Simulation summary

Ta2VOs intermetallic [Fm-3m] by DFT-r2SCAN => atomic volume 16 Å^3/atom
iron vanadium oxide (FeVO4) [Cmmm] by DFT-PBEsol => atomic volume 9 Å^3/atom [experiment: FeVO4 (Cmcm): volume = 11.86 Å³/atom (diffraction)]
Ga4As3P [P-43m] by DFT (LDA) => atomic volume 22 Å^3/atom
Lu4Ni13B4 [Cmmm] by DFT-PBE => atomic volume 13 Å^3/atom
PbCdSeTe [R3m], uniaxial strain ε = +3% along [11-20] by DFT-r2SCAN => atomic volume 29 Å^3/atom
Se [P3121], +2.4% biaxial strain parallel to (0001) by PET-OMat-S+D3(BJ) (machine-learned potential) => atomic volume 26 Å^3/atom [experiment: unstrained Se (P3221): volume = 27.10 Å³/atom (diffraction)]
hafnium tin selenide (HfSnSe4) [P2/m], at a pressure of 4 GPa by PBE+D3(BJ) => atomic volume 23 Å^3/atom
Ba2CaTi3O9 [P4/mmm], +1% biaxial strain in the (001) plane by rigid-ion Morse (force field) => atomic volume 12 Å^3/atom